LiY2Cu2 (P4/mbm)
functional: r2SCAN meta-GGA
a-axis lattice constant: 7.652 Å
unit-cell edge length c: 3.644 Å
D_calc: 4.854 g/cm³
average nearest-neighbor distance: 2.813 Å
smallest first-neighbour distance of lithium: 3.047 Å
largest Li–ligand distance in the first coordination shell: 3.644 Å

Al5As2Sb3 (No. 166), -1% uniaxial strain parallel to [0001]
functional: r2SCAN meta-GGA
a-axis lattice constant: 3.856 Å
unit-cell edge length c: 49.45 Å
D_calc: 5.084 g/cm³
average nearest-neighbor distance: 2.720 Å
smallest first-neighbour distance of aluminum: 2.641 Å
largest Al–ligand distance in the first coordination shell: 2.891 Å

Y4SiGeS2 (Cmmm)
functional: r2SCAN meta-GGA
a-axis lattice constant: 8.087 Å
lattice constant b: 11.40 Å
unit-cell edge length c: 4.038 Å
D_calc: 4.644 g/cm³
average nearest-neighbor distance: 2.848 Å

CH3GeNO (No. 62), 2 GPa
functional: HSE06+D3
a-axis lattice constant: 7.657 Å
lattice constant b: 6.226 Å
unit-cell edge length c: 6.678 Å
D_calc: 2.455 g/cm³
average nearest-neighbor distance: 1.370 Å
smallest first-neighbour distance of germanium: 1.507 Å
experiment: CH3GeNO (Pnma): a = 8.01, b = 6.67, c = 6.97 Å (single crystal, 178 K, single-crystal X-ray diffraction, on the paper's own axes)

AgTiHf (No. 107)
functional: r2SCAN meta-GGA
a-axis lattice constant: 3.099 Å
unit-cell edge length c: 11.70 Å
D_calc: 9.883 g/cm³
average nearest-neighbor distance: 2.877 Å
min. NN distance for Ag: 2.855 Å

GaMg (No. 12)
functional: r2SCAN meta-GGA
a-axis lattice constant: 10.42 Å
lattice constant b: 3.157 Å
unit-cell edge length c: 4.822 Å
D_calc: 4.132 g/cm³
average nearest-neighbor distance: 2.845 Å
cell angle beta (conventional cell): 107.7 deg

Zn2STe (No. 160)
functional: DFT (PBEsol)
a-axis lattice constant: 4.047 Å
unit-cell edge length c: 19.86 Å
D_calc: 5.137 g/cm³
average nearest-neighbor distance: 2.400 Å

NiPd3PtFe5 (No. 99)
functional: DFT (PBEsol)
a-axis lattice constant: 2.645 Å
unit-cell edge length c: 18.26 Å
D_calc: 11.08 g/cm³
average nearest-neighbor distance: 2.596 Å
smallest first-neighbour distance of palladium: 2.639 Å
largest Pd–ligand distance in the first coordination shell: 2.651 Å